When ordered Hf1.5Zr1.5O (space group #5) ((001)-plane biaxial strain: +2%) is calculated with DFT (PBEsol), the strain normal to the (001) plane is -1.417 %.

We ran DFT (PBEsol) on double perovskite barium zinc tungstate (uniaxial strain ∥ [110]: +1.2%) and found that its energy relative to the unstrained cell is 0.899 meV/atom and its uniaxial stress, positive in tension is 1.966 GPa.

We ran DFT-LDA on CaZrC4 (space group P2/m) (P-1 order with 67% unlike pairs) (remark: doubtful: it includes the strain energy of another functional's geometry) and found that its energy of formation is 0.11 eV/atom.

When MnFePtNi (space group Pmmm) is calculated with DFT (PBE), the longest distance from Ni to its first shell of neighbours is 2.676 Å.

When ruthenium diselenide (space group #58) (uniaxial strain ∥ [010]: -1.6%) is calculated with DFT (PBEsol), the longest distance from Ru to its first shell of neighbours is 2.454 Å and the mean transverse strain is 0.342 %.

When α-gallium oxide (uniaxial strain ∥ [0001]: +2.4%) is calculated with GFN1-xTB (tight binding), the energy relative to the unstrained cell is 3.297 meV/atom and the uniaxial stress, positive in tension is 4.221 GPa.

We ran DFT (PBE) on Mn4GaAlB4 (space group #12) ((010)-plane biaxial strain: +0.5%) and found that its calculated band gap is 0.00 eV.

We ran HSE06@PBE on ordered Mg0.25Zn0.75O (space group #25) and found that its calculated band gap is 2.90 eV. In experiments on Mg0.25Zn0.75O (alloy, P63mc), the band gap is 3.83 eV (film, optical absorption).

When ZrMoNi6 (space group Pmm2) is calculated with DFT (PBE), the density of states within about 0.2 eV of the Fermi level is 0.817 states/eV per atom.

When HfNiGe (space group #216) ((001)-plane biaxial strain: -1%) is calculated with DFT (PBE), the volume is 16.6 Å³/atom.

We ran PBE+D3(BJ) on ordered GaSe0.75S0.25 (space group #156) and found that its energy of formation is -0.59 eV/atom.

When rocksalt silver chloride (space group #225) (under biaxial strain of +2.4% in the (111) plane, other dimensions fixed) is calculated with DFT (PBEsol) (remark: without LO-TO splitting), the top optical phonon is 96 cm-1. In experiments on unstrained AgCl (Fm-3m), the highest zone-centre phonon is 105 cm⁻¹ (290 K, far-infrared reflection).

When CoNi2Si6 (space group #139) is calculated with DFT (PBE), the lattice constant a is 3.824 Å, the lattice constant c is 16.14 Å, the density is 4.853 g/cm³, the mean distance to the nearest neighbour is 2.324 Å, the shortest distance from Ni to its first shell of neighbours is 2.329 Å and the longest distance from Ni to its first shell of neighbours is 2.364 Å.

We ran DFT (PBEsol) on Hf8Al2C3N3 (space group #164) and found that its density of states within about 0.4 eV of the Fermi level is 0.335 states/eV per atom.

When HgPbTe2 (space group #123) is calculated with vdW-DF2, the energy of formation is -0.22 eV/atom.

When CdMgSSe (space group #156) (under biaxial strain of +1.5% in the (11-20) plane, other dimensions fixed) is calculated with DFT-LDA, the mean electron mass is 0.14 m_e.

We ran GLLB-SC on CdZn3SSe3 (space group #160) and found that its hole mass (harmonic mean over directions) is 0.307 m_e.

We ran GLLB-SC on a 2D slab of calcium bromide and found that its calculated smallest direct gap is 8.918 eV.

When indium monotelluride (space group #187) (1.5 GPa) is calculated with PBE+D3(BJ), the calculated smallest direct gap is 0.318 eV. Experimentally, InTe (tetragonal TlSe-type, I4/mcm) at ambient pressure has a band gap of 0.4 eV (77 K, scanning tunnelling spectroscopy).

When Mg2Mn2N (space group #123) (uniaxial strain ∥ [100]: +1%) is calculated with PET-OMat-S (machine-learned potential) (remark: not the ground state), the volume is 14.3 Å³/atom.

We ran DFT (PBE) on Pb2ZrHfO6 (space group P4mm) and found that its energy of formation is -2.54 eV/atom.

We ran r2SCAN meta-GGA on ThNi5 (space group P6/mmm) and found that its density of states within about 0.2 eV of the Fermi level is 0.790 states/eV per atom, its spin polarisation near the Fermi level is -50.86 % and its largest spin moment on one atom is 0.360 μB.

We ran r2SCAN meta-GGA on MgFeO2 (space group Pmmm) (+0.5% biaxial strain in the (001) plane) and found that its net moment is 0.00 μB/atom.

When Cu3GaN (space group #221) is calculated with PET-OMAD-S (machine-learned potential), the volume is 12.0 Å³/atom.

We ran MACE-MPA-0 (machine-learned potential) on RbYTe2 (space group P63/mmc) (remark: without LO-TO splitting) and found that its top optical phonon is 185 cm-1.

We ran DFT (PBEsol) on MgCd2ZnS4 (space group #156) and found that its hole mass (harmonic mean over directions) is 0.498 m_e.

We ran DFT (PBEsol) on AlBNSb (space group R3m) and found that its lowest optical phonon at the zone centre (negative if imaginary) is 80.92 cm⁻¹.

When ErCuNiSi2 (space group #119) is calculated with MACE-MPA-0 (machine-learned potential) (remark: without LO-TO splitting), the top optical phonon is 410 cm-1.

When Ta2NbN3 (space group #8) is calculated with DFT (PBE), the density of states within about 0.2 eV of the Fermi level is 0.048 states/eV per atom.

When Pb2SnO4 (space group P42/mbc) (at 2 GPa) is calculated with DFT (PBE), the lattice constant a is 8.789 Å, the lattice constant c is 6.428 Å, the density is 7.987 g/cm³, the mean distance to the nearest neighbour is 2.132 Å, the shortest distance from Pb to its first shell of neighbours is 2.229 Å and the longest distance from Pb to its first shell of neighbours is 2.338 Å. Experiment gives Pb2SnO4 (tetragonal description, ambient phase, P42/mbc) at ambient pressure a = 8.728, c = 6.297 Å (single crystal, single-crystal X-ray diffraction).

When carbon (space group #227) ((001)-plane biaxial strain: -3%) is calculated with DFT (PBE), the volume is 5.4 Å³/atom. As measured, unstrained C (Fd-3m) has a volume of 5.67 Å³/atom (313 K, diffraction).

When Tb6Gd2Ir5C12 (space group C2/m) is calculated with PBE+U, the energy of formation is -0.35 eV/atom.